Li3TaNb2O9 [Cm] by PBEsol (remark: without LO-TO splitting) => ω_max(Γ) 898 cm^-1
Au2P3 [C2/m], +4.5% uniaxial strain along [001], other dimensions held by PBEsol => strain energy per atom 14.38 meV per atom, uniaxial stress (tension positive) 5.419 GPa
Al4AsPSb2 [P1] by PW91 (remark: doubtful) => hole effective mass (harmonic mean over directions) 0.368 m₀
Ge5Si9 [Imm2] by PET-OMat-S (machine-learned potential) => atomic volume 21.5 Å³ per atom
ZrTaCN [P4/mmm] by PBEsol => mass per unit volume 10.81 g/cm3, average distance from each atom to its closest neighbor 2.235 Å, cell length a 3.201 Å, c lattice constant 4.470 Å, average Ta-site bond length (6 nearest neighbors) 2.254 Å
MgAl4ZrN6 [Cm] by PBE0@PBE => calculated VBM–CBM gap 5.50 eV
Sr2HfSnO6 [P4/mmm], with the lattice vectors of Sr2TiSnO6 by PBEsol => calculated VBM–CBM gap 4.51 eV
chalcopyrite AgGaSe2 [I-42d] by PBE => calculated Eg^dir 0.210 eV; vs lab value: band gap = 1.8 eV (chalcopyrite, 298 K)
Cs2MgMnF6 [R3m] by PBE+U => cell length a 6.302 Å, c lattice constant 30.35 Å
K2NiF4-type Sr2RuO4, (001) biaxial strain, ε∥ = +1.6%, ε⊥ = 0 by MACE-MPA-0 (machine-learned potential) => strain energy per atom 5.442 meV per atom, half-trace of the in-plane stress tensor (compression negative) 3.663 GPa
TiMo2SnSe8 [C2/m], -3% axial strain in the [001] direction by GFN1-xTB (tight binding) (remark: doubtful: it relaxed to a cell whose proportions differ from the given one's by over 8%) => N(E) within ~0.4 eV of EF 0.842 states/eV per atom, strain energy per atom 2.496 meV per atom, uniaxial stress (tension positive) -1.283 GPa
rutile ZnF2, +1.5% axial strain in the [001] direction by PBEsol => electron effective mass 0.42 m₀
trigonal Te [P3221], +1.6% axial strain in the [11-20] direction by PBEsol+D3 => strain energy per atom 1.081 meV per atom, uniaxial stress (tension positive) 0.592 GPa
willemite-II Si3N4 [I-43d], +3.38% shear strain between [001] and [110] by LDA => strain energy per atom 7.384 meV per atom, shearing stress 7.398 GPa
LiBiZr2O6 [P4/mmm] by HSE06 => calculated Eg^dir 3.727 eV
ilmenite-type MgSnO3 [R-3], -1% isotropic strain within the (0001) plane by SevenNet-0+D3(BJ) (machine-learned potential) => strain energy per atom 2.212 meV per atom, half-trace of the in-plane stress tensor (compression negative) -3.117 GPa
BN [P-6m2] by LDA => calculated Eg^dir 4.317 eV; vs lab value: BN (hexagonal (layered), P63/mmc): smallest direct gap = 6.42 eV (film, 300 K, photocurrent excitation spectroscopy)
MgGeO3 [C2/m], +1.5% axial strain in the [100] direction by PBE => maximum distance from Ge to its first-shell neighbors 1.841 Å, strain averaged over the two transverse directions -0.281 %
BiMnO3 [R3] by optB86b-vdW (remark: not the ground state; doubtful: it includes the strain energy of another functional's geometry) => enthalpy of formation -1.61 eV/atom
YSc6N7 [R-3m] by PET-OMat-S (machine-learned potential) (remark: without LO-TO splitting) => ω_max(Γ) 624 cm^-1
LaCrTeO6 [P-31c], +0.75% uniaxial strain along [11-20] by r²SCAN => atomic volume 13.4 Å³ per atom
MoReS3Se [Pmm2], -2.4% biaxial strain in the (010) plane by rev-vdW-DF2 => maximum distance from Se to its first-shell neighbors 2.542 Å, ε⊥ (normal to the (010) plane) 1.617 %
InGa2BN4 [Cm] by WC => calculated Eg^dir 1.107 eV
B3AlN4 [P3m1] by GLLB-SC => calculated VBM–CBM gap 6.04 eV